DFT results

## K2NaUF6 (Fm-3m)
SOGGA results
net magnetization: 0.28 Bohr magnetons per atom

## HgBe2Te3 (mercury beryllium telluride) (Imm2)
MN15 results
theoretical energy gap: 3.37 eV

## ZrTiPd2Si2 (zirconium titanium palladium silicide) (R3m), +2.4% biaxial strain in the (11-20) plane, other dimensions held
r2SCAN results
remark: doubtful
CBM effective mass: 1.03 mₑ

## SiBi4Te7 (P-3m1), -1.5% biaxial strain in the (0001) plane
HSE06 results
theoretical energy gap: 1.02 eV

## Ag5Si (silver silicide) (Amm2), +3% uniaxial strain along [100]
PET-MAD-S 1.6 (machine-learned potential) results
strain energy E_s: 4.740 meV/atom
uniaxial stress (+ tensile, − compressive): 2.784 GPa

## Co-In compound CoIn3 (P4_2/mnm), -1.6% biaxial strain in the (100) plane
PET-MAD-S 1.6 (machine-learned potential) results
volume: 20.1 Å³ per atom
observed: unstrained CoIn3 (P42/mnm): volume 20.68 Å³/atom (diffraction)

## Gd2AgPtAl8Ge4 (C2/m)
r2SCAN results
volume: 19.8 Å³ per atom

## CdI2-type FeBr2 (P-3m1), spins 120° spiral
r²SCAN+rVV10 results
density of states N(E) averaged over approximately E_F ± 0.4 eV: 0.874 states/eV per atom
maximum spin magnetic moment on a single atom: 3.543 Bohr magnetons
ΔE vs. the FM-start solution: 97.04 meV per Fe atom
observed: FeBr2 (P-3m1): ordered moment 3.9 μB (for Fe)

## C6At6 (P2_1/c)
HSE06+D3(BJ) results
theoretical energy gap: 1.21 eV

## BaLaZnNbO6 (P1)
GW (G₀W₀@r²SCAN) results
theoretical direct gap E_g,dir: 5.191 eV

## Hf-Nb-Ru-Ni compound HfNbRuNi (P4mm)
HSE06 results
theoretical energy gap: 0.00 eV

## Cu2GeSe3 (Fdd2), at 4 GPa
PBEsol results
density of states N(E) averaged over approximately E_F ± 0.4 eV: 0.137 states/eV per atom

## In-Ni compound InNi4 (Immm), spins ferromagnetic
PBEsol results
density of states N(E) averaged over approximately E_F ± 0.4 eV: 1.298 states/eV per atom
spin polarization near the Fermi level: -33.19 %
maximum spin magnetic moment on a single atom: 0.454 Bohr magnetons

## C16H8F2N2Te2 (P2_1/c)
HLE17 results
density of states N(E) averaged over approximately E_F ± 0.4 eV: 0.070 states/eV per atom

## CS2 (P4_2/mnm), at 1.5 GPa
r²SCAN+D3(BJ) results
shear modulus (VRH average): 3.59 GPa
Young's modulus (Voigt–Reuss–Hill average): 9.95 GPa
second-order elastic constant C11: 15.82 GPa
second-order elastic constant C12: 15.00 GPa
second-order elastic constant C13: 12.01 GPa

## Sn3PtS8 (tin platinum sulfide) (P-3m1)
PET-MAD-S 1.6+D3(BJ) (machine-learned potential) results
lowest ω_opt(Γ) (< 0 if imaginary): 20.41 cm^-1

## PtNi7Si8 (platinum nickel silicide) (Cm)
LDA results
remark: doubtful: it includes the strain energy of another functional's geometry
formation enthalpy: -0.60 eV per atom

## In2CuMnS4 (indium copper manganese sulfide) (Amm2)
MACE-MPA-0 (machine-learned potential) results
lowest ω_opt(Γ) (< 0 if imaginary): 41.95 cm^-1

## C18H8N4Te2 (C2/m), -1% biaxial strain in the (001) plane
HSE06+D3(BJ) results
theoretical energy gap: 0.00 eV

## BaCu2Se2 (Pnma), -1.2% biaxial strain in the (001) plane
M06-HF results
theoretical direct gap E_g,dir: 6.855 eV
observed: BaCu2Se2 (Pnma): optical gap 1.8 eV (roughly, at room temperature, by optical transmission and diffuse reflectance, on a polycrystal)

## Hf-Pt-Ni-Al compound Hf3Pt2NiAl3 (P-62m)
MS2 results
density of states N(E) averaged over approximately E_F ± 0.2 eV: 0.292 states/eV per atom

## Mn2N (Pnnm)
AM05 results
net magnetization: 1.39 Bohr magnetons per atom

## bcc Sn
vdW-DF2 results
volume: 33.6 Å³ per atom
observed: Sn (I41/amd): volume 27.06 Å³/atom (298 K, diffraction)

## monoclinic Ga2Se3, +3.6% shear strain between [100] and [010]
PBEsol results
hole effective mass m_h* harmonically averaged over directions: 0.280 mₑ
strain energy E_s: 2.440 meV/atom
shear stress τ: 0.889 GPa

## MnSe2 (manganese selenide) (P-3m1)
r²SCAN-L results
remark: doubtful: it includes the strain energy of another functional's geometry
formation enthalpy: -0.61 eV per atom
observed: MnSe2 (Pa-3): formation enthalpy -40 kcal/mol

## Li4CdN2 (C2/m), +2.4% biaxial strain in the (0001) plane
MACE-MPA-0 (machine-learned potential) results
strain energy E_s: 4.760 meV/atom
average in-plane stress (tensile positive): 2.672 GPa

## Ge5Si8C (R3m), -2% biaxial strain in the (0001) plane
PBEsol results
density of states N(E) averaged over approximately E_F ± 0.4 eV: 0.103 states/eV per atom
strain energy E_s: 9.865 meV/atom
average in-plane stress (tensile positive): -4.038 GPa

## SrPdP6 (strontium palladium phosphide) (C2/m)
PBEsol results
formation enthalpy: -0.41 eV per atom

## La2NiCuSi4 (lanthanum nickel copper silicide) (Amm2), -1.2% biaxial strain in the (001) plane
MACE-MPA-0 (machine-learned potential) results
volume: 18.2 Å³ per atom

## C9H9ClO3 (P2_1), at 1.5 GPa
rVV10 results
lowest ω_opt(Γ) (< 0 if imaginary): 36.82 cm^-1

## Fe6AlGe (iron aluminum germanide) (P-6m2), spins ferromagnetic
HISS results
density of states N(E) averaged over approximately E_F ± 0.2 eV: 0.268 states/eV per atom
spin polarization near the Fermi level: -19.36 %
maximum spin magnetic moment on a single atom: 2.975 Bohr magnetons

## Cu-Au-Sn compound CuAu2Sn4 (R-3m)
PBEsol results
lowest ω_opt(Γ) (< 0 if imaginary): 38.23 cm^-1